Calculations on Na2Mg(SO3)2·2H2O (P-1) with r2SCAN+rVV10 yield a ∂Eg/∂p of 145 meV/GPa, a theoretical volume deformation potential of the band gap aV of -3.66 eV, a theoretical direct-gap volume deformation potential aV of -4.01 eV and a bulk modulus of 25.3 GPa.

Calculations on Ba2Nd2Fe4O11 (Cmmm) with r2SCAN+U (remark: 4f levels left out; 4f moments left out) yield a ∂Eg/∂p of -7.2 meV/GPa, a theoretical volume deformation potential of the band gap aV of 1.14 eV, a logarithmic volume derivative of the magnetic moment of 0.14 and a bulk modulus of 159 GPa.

With r2SCAN+rVV10, we obtain for C14H28N2O12Zn (P-1) a ∂Eg/∂p of 1.8 meV/GPa, a theoretical volume deformation potential of the band gap aV of -0.03 eV, a theoretical direct-gap volume deformation potential aV of -0.36 eV and a bulk modulus of 18.2 GPa.

Calculations on CuInHfSe3 (P21/m) with DFT-r2SCAN yield a ∂Eg/∂p of -26.8 meV/GPa, a theoretical volume deformation potential of the band gap aV of 0.91 eV, a theoretical direct-gap volume deformation potential aV of 0.66 eV and a bulk modulus of 34.0 GPa.

Calculations on Ba2GeSe4 (P21/m) with r2SCAN+rVV10 yield a ∂Eg/∂p of -52.5 meV/GPa, a theoretical volume deformation potential of the band gap aV of 1.60 eV, a theoretical direct-gap volume deformation potential aV of 1.60 eV and a bulk modulus of 30.6 GPa.

Calculations on KPb (I41/acd) with DFT-r2SCAN yield a ∂Eg/∂p of 54.4 meV/GPa, a theoretical volume deformation potential of the band gap aV of -0.70 eV and a bulk modulus of 12.9 GPa.

With r2SCAN+rVV10, we obtain for HgGa2Se3S (P1) a ∂Eg/∂p of 45.0 meV/GPa, a theoretical volume deformation potential of the band gap aV of -1.90 eV, a theoretical direct-gap volume deformation potential aV of -1.90 eV and a bulk modulus of 42.2 GPa.

Calculations on Bi2ZnZrO6 (R3) with DFT-r2SCAN yield a ∂Eg/∂p of -8.7 meV/GPa, a theoretical volume deformation potential of the band gap aV of 0.67 eV, a theoretical direct-gap volume deformation potential aV of 1.48 eV and a bulk modulus of 76.7 GPa.

Calculations on Y3Mg2CrS8 (R-3m) with DFT-r2SCAN yield a ∂Eg/∂p of 11.0 meV/GPa, a theoretical volume deformation potential of the band gap aV of -0.76 eV, a theoretical direct-gap volume deformation potential aV of -0.88 eV, a logarithmic volume derivative of the magnetic moment of 0.33 and a bulk modulus of 68.5 GPa.

Calculations on Cs4Ga2Se5 (P-1) with r2SCAN+rVV10 yield a ∂Eg/∂p of 20.7 meV/GPa, a theoretical volume deformation potential of the band gap aV of -0.29 eV, a theoretical direct-gap volume deformation potential aV of -0.19 eV and a bulk modulus of 14.2 GPa.

Calculations on PdZrF6 (P-31c) with DFT-r2SCAN yield a ∂Eg/∂p of -8.3 meV/GPa, a theoretical volume deformation potential of the band gap aV of 0.26 eV, a theoretical direct-gap volume deformation potential aV of 0.26 eV, a logarithmic volume derivative of the magnetic moment of -0.02 and a bulk modulus of 30.9 GPa.

With DFT-r2SCAN, we obtain for InNbO4 (indium niobate) (Cmmm) a ∂Eg/∂p of 13.8 meV/GPa, a theoretical volume deformation potential of the band gap aV of -2.54 eV, a theoretical direct-gap volume deformation potential aV of -2.54 eV and a bulk modulus of 184 GPa. In experiments on InNbO4 (P2/c), the bulk modulus is 179 GPa (powder, synchrotron X-ray diffraction under pressure).